Calculations on hexagonal Cu2SnBi (P-6m2) with optB88-vdW yield an electronic density of states near the Fermi level (within about 0.2 eV) of 0.420 states/eV per atom, a polycrystalline shear modulus in the Voigt-Reuss-Hill approximation of 23.54 GPa, an E_VRH of 63.49 GPa, an elastic stiffness c11 of 91.58 GPa, an elastic stiffness c12 of 63.32 GPa and an elastic stiffness c13 of 50.21 GPa.
With DFT-PBE, we obtain for Sn3Si2GeC6 (Cm) a static k value of 13.
With PBE+D3(BJ), we obtain for a Cl_S center (site 1 of 2) in rhombohedral Al2SeS (R3m) (1/8 substitution) (remark: doubtful: the moment doesn't fit the electron count, so bands are partly filled on this k-mesh) a total spin moment ms of the cell of 0.876 μB and a maximum local spin moment of 0.041 μB.
Calculations on rhombohedral Fe4Co (R-3m) with revPBE yield an electronic density of states near the Fermi level (within about 0.4 eV) of 0.591 states/eV per atom, a spin polarization near EF of -15.25 % and a maximum local spin moment of 2.609 μB.
Calculations on the (110) surface of LiTiO2 (P4/mmm) (6.3 Å film) with DFT-PBE yield a mean nearest-neighbour distance of 1.985 Å, a slab thickness between the outermost nuclei of 4.266 Å and a shortest nearest-neighbor distance of 1.970 Å.
Calculations on a neutral In_Ga center in hexagonal In3GaN4 (P63mc) (32-atom supercell, referenced to the pure elements) with DFT-PBE (remark: doubtful: it includes the strain energy of another functional's geometry) yield a formation energy E_f of 2.0 eV.
With rev-vdW-DF2, we obtain for an ultrathin sheet of tetragonal CuPbO2 (P4mm) (N = 4 layers) a cleaving energy of 0.7 J/m2.
Calculations on a neutral Cu_i center in trigonal MoSi3C4 (P3m1) (simulation box of 32 atoms) with PW91 (remark: doubtful: the average over energy may be far from the value at the Fermi level itself, and can even change the other way) yield an electronic density of states near the Fermi level (within about 0.4 eV) of 0.345 states/eV per atom.
Calculations on a neutral N vacancy in a sheet of BN (32-atom cell) with RPBE yield an IP of 3.1 eV.
Calculations on rhombohedral Ca2Si3C (R32) with DFT (LDA) yield an electronic density of states near the Fermi level (within about 0.4 eV) of 0.303 states/eV per atom.
With DFT-r2SCAN, we obtain for a Si_Ga center in cubic FeGa (Pm-3m) (1/16 substitution) a cell parameter a of 2.933 Å, an avg. dopant–NN distance (8 neighbors) of 2.379 Å and a lattice volume change on a per-atom basis of -0.265 %.
Calculations on a (110) slab of orthorhombic LaSO (Cmce) (t_film = 5.4 Å) with DFT-r2SCAN yield a mean nearest-neighbour distance of 2.152 Å, a slab thickness between the outermost nuclei of 4.507 Å and a shortest nearest-neighbor distance of 2.103 Å.
With DFT-PBE, we obtain for an ultrathin sheet of Bi2Sb4TeSe8 (remark: doubtful: it includes the strain energy of another functional's geometry) a mixing enthalpy ΔH_mix with respect to Bi2Sb4Te9 and Bi2Sb4Se9 in the same 2D structure of 13.12 meV atom⁻¹.
Calculations on trigonal WCoAl (P3112) with DFT (LDA) yield an atomic volume of 13 A^3/atom.
With r2SCAN+rVV10, we obtain for an ultrathin sheet of alpha-titanium nitride bromide (N = 2 layers) an IP of 6.6 eV.
With PBE+D3(BJ), we obtain for monoclinic W2S3Se (Pm) a formation energy per atom of -0.9 eV/atom.
Calculations on a (11-20) slab of trigonal Co2NiSi6 (P-3m1) (t_film = 7.5 Å) with PET-OMat-S (machine-learned potential) yield a γ_surf of 1.5 J/m2.
Calculations on a C_B center in Fe2AlB2 MAB phase (dopant: C, 25%) with DFT-PBE (remark: doubtful: the average over energy may be far from the value at the Fermi level itself, and can even change the other way) yield an electronic density of states near the Fermi level (within about 0.4 eV) of 0.433 states/eV per atom.
With DFT-PBE, we obtain for the (010) surface of CoFe (Cmmm) (8.1 Å film) a WF of 4.9 eV.
Calculations on scheelite-type silver perrhenate with DFT-PBEsol yield a static k value of 9.
With DFT-PBEsol, we obtain for Na2RuO3 (C2/m) (remark: doubtful: it includes the strain energy of another functional's geometry) a formation energy per atom of -1.3 eV/atom.
As measured, MoTe2 (P63/mmc) has an electron affinity of 4.14 eV (film, 5.6 nm, UPS valence edge combined with the Tauc gap). With r2SCAN+rVV10, we obtain for an ultrathin sheet of 2H-molybdenum ditelluride (P63/mmc) (layer number N = 1) an electron affinity χ of 3.9 eV.
In experiments on GaSb (P63mc), the band gap is 0.84 eV (nanostructure, monochromated valence EELS onset). Calculations on the (11-20) surface of wurtzite GaSb (P63mc) (12.8 Å film) with PBE+D3 yield a calculated minimum direct band gap of 1.075 eV.
Calculations on monoclinic Hf2GeSi3N8 (Pm) with DFT-PBEsol yield an average distance between Hf and its 4 nearest neighbours of 2.016 Å.